DFT results

La3FeAl2O9 (P4/mmm) by PBEsol -> density of states within about 0.4 eV of the Fermi level 0.185 states/eV per atom, spin polarisation near the Fermi level -59.82 %
Cd2Hg3S3Se2 (R3m) by MACE-MPA-0 (machine-learned potential) -> bulk modulus 45 GPa
MgTi2O5 (Cmc21) by revPBE (remark: doubtful: it includes the strain energy of another functional's geometry) -> energy of formation -2.8 eV per atom [expt.: MgTi2O5 (Cmcm): formation enthalpy -2508.1 kJ/mol, or -3.2493 eV/atom (298 K)]
Pb2SnO4 (lead orthostannate) (P42/mbc), +1.2% biaxial strain in the (100) plane by PBE -> lattice constant c 6.559 Å, density 7.640 g/cm³, mean distance to the nearest neighbour 2.145 Å, shortest distance from Sn to its first shell of neighbours 2.078 Å, longest distance from Sn to its first shell of neighbours 2.147 Å, strain normal to the (100) plane -1.777 % [expt.: unstrained Pb2SnO4 (tetragonal description, ambient phase, P42/mbc): a = 8.728, c = 6.297 Å (single crystal, single-crystal X-ray diffraction)]
fluorite-type PtSn2 (Fm-3m) by LDA -> volume 22 Å³ per atom [expt.: volume 22.25 Å³/atom (diffraction)]
CsCl-type IrAl by PBE -> mean Fermi velocity 4.387 10⁵ m/s
Y3In2BN6 (P4mm) by PBE -> density 6.058 g/cm³, mean distance to the nearest neighbour 1.997 Å, lattice constant a 3.517 Å, lattice constant c 13.10 Å, mean distance from the B site to its 2 nearest neighbours 1.502 Å
Sc3GaN4 (P4/mmm) by LDA -> volume 11 Å³ per atom
W3Mo2 (Fmmm), -3% biaxial strain in the (001) plane, other dimensions held by PBE (remark: doubtful) -> energy relative to the unstrained cell 66.78 meV/atom
Ga2Al3P2As3 (Cm), +3.6% biaxial strain in the (001) plane by PBE -> lattice constant a 21.48 Å, lattice constant b 4.137 Å, lattice constant c 5.466 Å, density 3.603 g/cm³, mean distance to the nearest neighbour 2.450 Å, shortest distance from P to its first shell of neighbours 2.419 Å
BaBiO2Cl (Cmcm), +1% biaxial strain in the (001) plane by LDA (remark: without LO-TO splitting) -> top optical phonon 560 cm⁻¹
Ag2CuSn (I-4m2) by PBEsol -> density of states within about 0.2 eV of the Fermi level 0.260 states/eV per atom
Ru6Ir (P-3m1), +1.6% biaxial strain in the (10-10) plane, other dimensions held by r²SCAN -> mean distance to the nearest neighbour 2.672 Å, shortest distance from Ru to its first shell of neighbours 2.638 Å, longest distance from Ru to its first shell of neighbours 2.754 Å
MoP2 (molybdenum diphosphide) (C2/m) by rVV10 -> density of states within about 0.2 eV of the Fermi level 0.230 states/eV per atom
CsScNb2O7 (P4/mmm) by PBEsol -> energy of formation -2.7 eV per atom
GaN (gallium mononitride) by PET-OMat-S+D3(BJ) (machine-learned potential) -> bulk modulus 174 GPa [expt.: bulk modulus 193 GPa (hexagonal, Voigt average of measured single-crystal stiffnesses)]
ScAlO3 (scandium orthoaluminate) (R3c) by PW91 -> hole mass (harmonic mean over directions) 1.121 m_e, shear modulus (Hill average) 101.4 GPa, Young's modulus (Hill average) 256.1 GPa, elastic constant C11 366.9 GPa, elastic constant C12 160.6 GPa [expt.: ScAlO3 (perovskite, Pnma): shear modulus 140 GPa (isotropic aggregate)]
KNbO3 (Pm-3m) by SevenNet-l3i5 (machine-learned potential) -> energy of formation -2.4 eV per atom [expt.: KNbO3 (orthorhombic perovskite, Amm2): formation enthalpy -1336 kJ/mol (powder, 298 K, oxide melt solution calorimetry with thermochemical cycle)]
MoFeCuIn (P4mm) by PET-OMat-S (machine-learned potential) -> elastic constant C11 70.62 GPa, elastic constant C12 98.88 GPa, elastic constant C13 89.55 GPa, elastic constant C33 124.3 GPa, elastic constant C44 77.31 GPa
w-boron monoarsenide, +2% biaxial strain in the (0001) plane by PBE -> energy relative to the unstrained cell 12.05 meV/atom, mean in-plane stress, positive in tension 6.682 GPa
Mo3ReS8 (Pmm2), +1% uniaxial strain along [100] by PBE+D3(BJ) -> longest distance from Mo to its first shell of neighbours 2.434 Å, mean transverse strain -0.228 %
KPb2Cl5 (potassium lead chloride) (I4/mcm), at 3 GPa by PBEsol -> calculated band gap 3.4 eV [expt.: KPb2Cl5 (monoclinic, P21/c) at ambient pressure: band gap 4.79 eV]
IrCoNiAl (F-43m) by PW91 (remark: doubtful: it includes the strain energy of another functional's geometry) -> energy of formation -0.3 eV per atom
SnBiSbS4 (R3m) by rVV10 -> mean electron mass 0.23 electron masses
AgAl (P-6m2), +0.8% uniaxial strain along [0001] by SevenNet-0 (machine-learned potential) (remark: without LO-TO splitting) -> top optical phonon 240 cm⁻¹
TaW (P2/m), +1% uniaxial strain along [100], other dimensions held by r²SCAN -> density of states within about 0.2 eV of the Fermi level 0.736 states/eV per atom, energy relative to the unstrained cell 1.748 meV/atom, uniaxial stress, positive in tension 3.251 GPa
B2 LaZn by PBEsol -> energy of formation -0.3 eV per atom [expt.: formation enthalpy -59.99 kJ/mol (powder, 298 K, solution calorimetry in liquid tin)]
Al7Mo (Pm-3) by EAM (force field) -> bulk modulus 83 GPa
AlTaO4 (aluminum orthotantalate) (Cmc21), on the lattice of ScTaO4 by PBE (remark: doubtful) -> hole mass (harmonic mean over directions) 1.335 m_e
MgNiGe (Pnma) by PBE -> net moment 0.0 μB per atom
Li6CTe (P-6m2) by PET-OMat-S (machine-learned potential) -> volume 15 Å³ per atom
NbO2 (niobium(IV) oxide) (C2/m), -1.5% uniaxial strain along [001] by PBE -> lattice constant a 13.28 Å, lattice constant b 3.900 Å, lattice constant c 6.767 Å, density 5.058 g/cm³, mean distance to the nearest neighbour 1.939 Å, shortest distance from O to its first shell of neighbours 1.785 Å [expt.: unstrained NbO2 (tetragonal, I41/a): density 5.9 g/cm³ (theoretical density)]